Crystal & Space group & System & Theory & Remark & Result & measured \\
\hline
Bi2 O1 S2 & - & two-dimensional crystal & HISS & - & ionization potential (IP) 6.2 eV & - \\
Br3 Sc1 & - & bromine-site oxygen in a sheet, sublattice concentration 1/24 & HSE06 & - & WF 8.0 eV & - \\
tetragonal Ni1 Pd4 (001) & I4/mmm & 9.3-Å-thick slab & vdW-DF-cx & - & total magnetic moment per atom 0.3 μ_B/atom & - \\
zinc blende BeS & - & - & HSE06 & - & calculated maximum bandgap in the neighbourhood of the Fermi energy 4.100 eV; calculated gap between the highest occupied and lowest unoccupied levels 4.100 eV & band gap = 5.5 eV \\
Co2Ni8Zn & C2/m & (100) surface, 6.1 Å film & HISS & doubtful: the cells may be in different spin or electronic states, so their differences needn't come from the stated change & near-Fermi-level density of states (DOS, window half-width ≈ 0.2 eV) 0.178 states/eV per atom; spin polarization near E_F 15.86 %; max. atomic spin moment m_s 1.968 μB & - \\
monoclinic Nb1 Rh1 & P2/m & - & PBEsol & - & V/N 15 A^3/atom & Nb1 Rh1 (P4/mmm): volume = 15.38 Å³/atom (diffraction) \\
CuC4N2H4Cl2 & - & copper-site zinc in a sheet, sublattice concentration 1/4 & PBEsol & - & conduction band minimum below the vacuum level 4.9 eV & - \\
BiSF & - & O substituting for S in a sheet, 25% O & HSE06 & - & distance between the outermost atomic planes 2.616 Å; ⟨d⟩ from the doped site to its 3 NNs 2.272 Å; ΔA_atom/A_atom -3.091 % & - \\
trigonal C1 Hf2 N4 & P-3m1 & - & PBEsol & - & Debye temperature (elastic) 290.9 K & - \\
ordered Zr0.25Ti0.75Se2 & - & neutral selenium vacancy (next to 2 Ti and 1 Zr) in a sheet, 36-atom supercell & PBEsol & doubtful: the moment doesn't fit the electron count, so bands are partly filled on this k-mesh & calculated gap between the highest occupied and lowest unoccupied levels 0.000 eV & - \\
tetragonal Ca2 N1 Ni1 Pt1 & P4/mmm & - & PBEsol+DMFT & - & largest long-lived d-shell local moment in the paramagnetic state 0.170 μB; maximum instantaneous local moment of a d shell 0.958 μB & - \\
orthorhombic Mg2 Pd3 Pt1 & Cmmm & neutral platinum-on-magnesium antisite defect, 36 atoms per supercell, pure elements as reference & PBEsol & - & E_form 1.2 eV & - \\
rhombohedral Mo4 V1 W8 (10-11) & R-3m & 7.6-Å-thick slab & PET-OMAD-S (machine-learned potential) & - & E_surf 3.7 J m-2 & - \\
monoclinic ordered SnSTe0.75Se0.25 & Pm & - & LDA & doubtful: it includes the strain energy of another functional's geometry & excess enthalpy over a mechanical mixture of Pmc21 SnSSe and Pmc21 SnSTe 7.652 meV per atom & - \\
monoclinic S2 Ti1 & C2/m & two-dimensional crystal, 2 ML & r²SCAN+D3(BJ) & - & average nearest-neighbor distance ⟨d_NN⟩ 2.414 Å; distance between the outermost atomic planes 8.724 Å; average interlayer distance d 5.912 Å & - \\
tetragonal O4 Sn1 Sr2 & P4_2/ncm & oxygen-site silicon (site 1 of 3), sublattice concentration 1/16 & HSE06 & doubtful: the moment doesn't fit the electron count, so bands are partly filled on this k-mesh & calculated maximum bandgap in the neighbourhood of the Fermi energy 0.289 eV; calculated gap between the highest occupied and lowest unoccupied levels 0.000 eV; total spin magnetic moment of the cell 1.5 μB; max. atomic spin moment m_s 0.115 μB & undoped O4 Sn1 Sr2 (Cmce): optical gap = 4.6 eV (roughly, at an unstated temperature, by optical absorption) \\
orthorhombic S1 Se5 Zn6 & Pmm2 & selenium-site tellurium (site 2 of 3), sublattice concentration 1/10 & r²SCAN+SOC & doubtful: it includes the strain energy of another functional's geometry & substitutional energy 0.8 eV & - \\
Cs2IrCl4Br2 & I4/mmm & (100) surface, 11.1 Å film & r2SCAN & - & average nearest-neighbor distance ⟨d_NN⟩ 2.650 Å; film thickness (nucleus to nucleus) 10.78 Å; minimum interatomic distance 2.331 Å & - \\
Co3 Si1 & - & film with its surfaces parallel to the (100) planes, with a thickness of about 8 Å & PBEsol+DMFT & - & largest long-lived d-shell local moment in the paramagnetic state 0.607 μB; maximum instantaneous local moment of a d shell 1.542 μB; quasiparticle mass enhancement 1/Z 1.877 & - \\
tetragonal Br6 Tl2 W1 & I4/m & - & PET-OMAD-S (machine-learned potential) & - & Voigt–Reuss–Hill shear modulus 5.36 GPa; E_VRH 14.64 GPa; elastic constant C11 30.82 GPa; elastic constant C12 9.20 GPa; elastic constant C13 14.26 GPa; elastic constant C33 24.73 GPa & - \\
BaAg2SnTe2SSe & P1 & - & PBEsol & - & CBM effective mass 0.42 m0 & - \\
orthorhombic Rh2 W1 (010) & Pnma & 4.3-Å-thick slab & r2SCAN & - & average nearest-neighbor distance ⟨d_NN⟩ 2.533 Å; film thickness (nucleus to nucleus) 2.272 Å; minimum interatomic distance 2.525 Å & - \\
6R-TaSe2 & - & tantalum-site tellurium (site 2 of 2), sublattice concentration 1/8 & r²SCAN+D3(BJ) & - & near-Fermi-level density of states (DOS, window half-width ≈ 0.4 eV) 0.440 states/eV per atom & - \\
PtCu3 & Pm-3m & Cr substituting for Pt, 1 in 8 & r²SCAN+rVV10 & - & substitutional energy 1.2 eV & - \\